Calculated properties

With evGW0@r²SCAN, we obtain for brannerite-type manganese metavanadate a calculated band gap of 2.11 eV. Measurements on it find a band gap of 1.31 eV (powder, diffuse reflectance).

With AM05, we obtain for Hg3PbTe4 (P-43m) a volume of 38.1 Å³/atom.

Calculations on TaV (P4/nmm) (at the lattice parameters of VW) with r²SCAN yield a density of states within about 0.2 eV of the Fermi level of 1.355 states/eV per atom, a mean Fermi velocity of 4.415 10⁵ m/s, a Drude plasma energy (mean over directions) of 7.832 eV, a Drude plasma energy (in the basal plane) of 7.821 eV, a Drude plasma energy (along c) of 7.854 eV and a resistivity times mean free path, ρλ (mean over directions) of 4.285 10⁻¹⁶ Ω m².

Calculations on CaScSe2 (R-3m) (on the lattice of CaYSe2) with HSE12s+SOC yield a calculated band gap of 0.00 eV.

Calculations on ZnMoO4 (P21/c) (-1.5% biaxial strain in the (001) plane, other dimensions held) with r²SCAN yield a lowest optical phonon at the zone centre (negative if imaginary) of -28.45 cm⁻¹, a mean electronic relative permittivity of 2.349 and a long-wavelength refractive index (mean over directions) of 1.533.

Calculations on RbNa2As (Fm-3m) with SevenNet-l3i5 (machine-learned potential) (remark: without LO-TO splitting) yield a highest zone-center phonon frequency of 136 cm-1.

With DFT-LDA, we obtain for HfTeH2 (R3m) a bulk modulus of 108 GPa.

With r²SCAN, we obtain for YFe2GeSi (I4mm) (remark: doubtful: it relaxed to a cell whose proportions differ from the given one's by over 8%) a density of states within about 0.2 eV of the Fermi level of 0.297 states/eV per atom, a spin polarisation near the Fermi level of 6.58 % and a largest spin moment on one atom of 2.679 μB.

Calculations on SnGa3AlSb2Te (Cm) with GGA-PBEsol (remark: doubtful: the gap is so narrow that the bands may be inverted) yield a mean electron effective mass of 0.03 m_e.

With HSE, we obtain for BeHgS2 (Cm) a calculated smallest direct gap of 2.116 eV.

Calculations on Mg4MnRu3Al4 (Immm) with GGA-PBEsol yield a mean distance from Mn to its 10 nearest neighbours of 2.682 Å.

With r²SCAN, we obtain for GaCd2AgSe3S (Cm) a formation energy of -0.67 eV/atom.

With DFT-LDA, we obtain for AlNa2I3 (Immm) a volume of 32.1 Å³/atom.

With optB86b-vdW, we obtain for AgGeSiAs3 (P1) a density of states within about 0.4 eV of the Fermi level of 0.178 states/eV per atom.

With r²SCAN, we obtain for BaSr2Cu6Al3 (C2/m) a formation energy of -0.24 eV/atom.

Calculations on ZnLaRu2Ge2 (P4mm) with r²SCAN yield a formation energy of -0.46 eV/atom.

With r²SCAN, we obtain for AlTiB4 (P6/mmm) (1/1 superlattice) a density of 3.842 g/cm³, a mean distance to the nearest neighbour of 1.946 Å, a lattice constant a of 2.989 Å, a lattice constant c of 6.596 Å, a mean distance from Ti to its 12 nearest neighbours of 2.403 Å and a mean distance from Al to its 12 nearest neighbours of 2.371 Å.

With DFT-LDA, we obtain for Ag3Na3Sb2 (R-3m) a volume of 23.6 Å³/atom.

With MACE-MPA-0 (machine-learned potential), we obtain for AlCa3AsO3 (P6_3/mmc) a formation energy of -2.33 eV/atom.

With r²SCAN+SOC, we obtain for GaZn2Pd4Mg (P4/mmm) a density of states within about 0.2 eV of the Fermi level of 0.287 states/eV per atom.

With HSE, we obtain for AlIrHfBa (F-43m) a mean distance to the nearest neighbour of 2.970 Å, a lattice constant a of 6.859 Å and a mean distance from the Ba site to its 8 nearest neighbours of 2.970 Å.

Calculations on MgGaInSe2Te2 (C2) with r²SCAN+rVV10 yield a volume of 29.9 Å³/atom.

Calculations on Co3Mn3Zr3Si2Ge (Imm2) with r²SCAN+rVV10 (remark: doubtful) yield a mean electron effective mass of 1.36 m_e.

Calculations on GaCuBaGe2 (I-4m2) (at the lattice parameters of BaAgGaGe2) with r²SCAN yield a resistivity times mean free path, ρλ (along c) of 41.72 10⁻¹⁶ Ω m².

Calculations on sodium tetrathiotantalate (Na3TaS4) (P-43m) with SOGGA yield a bulk modulus of 9 GPa.

Calculations on NaLiBeS2 (Ima2) with GGA-PBEsol yield a volume of 16.4 Å³/atom.

Calculations on Ti4N2AsSb (P-6m2) with HSE03 yield a volume of 13.4 Å³/atom.

With evGW@r²SCAN, we obtain for ordered Sr0.5Ca0.5Br2 (Cmmm) (at the lattice parameters of SrCaCl4) a calculated band gap of 8.18 eV.

Calculations on Sn3HfS6Se2 (C2/m) with AM05 yield a calculated band gap of 0.39 eV.

Calculations on InNb2B2 (Cmmm) with GGA-PBEsol yield a lowest optical phonon at the zone centre (negative if imaginary) of 94.83 cm⁻¹, an electron-phonon coupling constant λ of 0.765 and an electrons' mean free path at 300 K of 3.467 nm.

With PBEsol+SOC, we obtain for InRuZr2 (P4/mmm) (at the lattice parameters of Zr2FeIn) a density of states within about 0.2 eV of the Fermi level of 0.792 states/eV per atom.

With GGA-PBEsol, we obtain for Ga3BN3P (P3m1) a volume of 11.5 Å³/atom.